DFT results

Experimentally, unstrained SiC (3-layer polytype, F-43m) has a highest zone-centre phonon of 795 cm⁻¹ (Raman). DFT-PBE predicts that 4H-SiC ((0001)-plane biaxial strain: +0.5%) (remark: without LO-TO splitting) has a top optical phonon of 889 cm-1.
DFT-PBEsol gives a sheet of Cr2PbGeI2 (remark: doubtful) a density of states within about 0.2 eV of the Fermi level of 0.416 states/eV per atom and a spin polarisation near the Fermi level of 67.33 %.
Experimentally, Al0.5In0.5N (alloy, wurtzite, P63mc) has an optical gap of 2.56 eV (film, sputtered on sapphire, degenerate n-type 10^20-10^21 cm-3, Burstein-Moss shifted). DFT-PBE gives InAlN2 [R3m] a theoretical band gap of 0.86 eV.
Experiment gives unstrained ZnO (P63mc) a volume of 11.90 Å³/atom (298 K, diffraction). Tersoff (force field) predicts that ZnO [F4̄3m, no. 216] ((111)-plane biaxial strain: -2%) has a volume of 11.5 Å³/atom.
PET-OMat-S (machine-learned potential) gives RuCo₇ [Cmm2, no. 35] a bulk modulus of 155 GPa.
PET-OMat-S (machine-learned potential) gives HfZr₂N₃ [Immm, no. 71] a lowest optical phonon at the zone centre (negative if imaginary) of 122.9 cm⁻¹.
GFN1-xTB (tight binding) gives AlB₃N₂P₂ [P3m1, no. 156] (under 1 GPa) a volume of 10.0 Å³/atom.
DFT (LDA) gives Pt3SSe3Te2 [P3m1] (+1.5% biaxial strain in the (0001) plane) (remark: doubtful) a density of states within about 0.2 eV of the Fermi level of 0.310 states/eV per atom.
PBE+D3(BJ) gives BiSb₃Te₆ [R3m, no. 160] (-1% uniaxial strain parallel to [11̄00]) an energy relative to the unstrained cell of 0.513 meV/atom and a uniaxial stress, positive in tension of -0.523 GPa.
In the lab, HfO2 (amorphous) shows a band gap of 5.7 eV (electron energy loss spectroscopy). DFT-PBE predicts that HfO₂ [I4/m, no. 87] has a theoretical band gap of 4.01 eV.
DFT (LDA) gives RePtS4 [P2/m] an energy of formation of -0.55 eV/atom.
GFN1-xTB (tight binding) gives GeSi₂N₄ [R3m, no. 160] (+2.4% uniaxial strain parallel to [11̄00]) a mean electron mass of 0.47 m_e.
PBEsol+D3(BJ) predicts that AuI [P4₂/ncm, no. 138] ((001)-plane biaxial strain: +4.5%) has a theoretical smallest direct gap of 1.858 eV.
PBEsol+D3(BJ) gives CdSiN₂ [P6̄m2, no. 187] (keeping the ZnSiN₂ lattice) a theoretical band gap of 0.00 eV.
DFT-r2SCAN gives Ruddlesden-Popper Sr2ZrO4 [I4/mmm] a theoretical band gap of 3.77 eV.
rev-vdW-DF2 gives VMoSe₂Te₂ [P6̄m2, no. 187] a density of 6.838 g/cm³, a mean distance to the nearest neighbour of 2.620 Å, a lattice constant a of 3.414 Å, a lattice constant c of 13.47 Å and a mean distance from the V site to its 6 nearest neighbours of 2.675 Å.
PBE+D3(BJ) predicts that InGaTe₂ [R3m, no. 160] has a density of 5.655 g/cm³, a mean distance to the nearest neighbour of 2.697 Å, a lattice constant a of 4.196 Å, a lattice constant c of 25.40 Å and a mean distance from the Te site to its 3 nearest neighbours of 2.775 Å.
revTPSS predicts that Sr₂HfNbO₆ [I4/m, no. 87] (remark: doubtful: it includes the strain energy of another functional's geometry) has an energy of formation of -3.04 eV/atom.
In the lab, unstrained Ba3SrNb2O9 (P63/mmc) shows a volume of 16.33 Å³/atom (diffraction). PET-OMat-S (machine-learned potential) predicts that Ba3SrNb2O9 [P63/mmc] (+0.75% uniaxial strain along [1-100]) has a volume of 17.3 Å³/atom.
DFT-PBE gives Cu5S2Se2Te [R3m] a theoretical band gap of 0.00 eV.
HSE06@PBE predicts that a 2D slab of W₃S₄Se₂ (strained +2.4% along both in-plane axes) (remark: doubtful) has an electron affinity of 3.60 eV.
vdW-DF-cx gives Li2TaO2 [P-3m1] (+3% shear strain between [010] and [100]) (remark: doubtful) a density of states within about 0.2 eV of the Fermi level of 0.158 states/eV per atom.
When BaSrTi2O6 (alloy, Pm-3m) is measured, the band gap is 3.46 eV (film, optical absorption edge). DFT (LDA) gives BaSrTi₂O₆ [P4/mmm, no. 123] ((001)-plane biaxial strain: +1.5%) a theoretical band gap of 1.67 eV.
DFT-r2SCAN gives CaHgOS [P6₃mc, no. 186] ((0001)-plane biaxial strain: +0.8%) a strain normal to the (0001) plane of -0.708 %.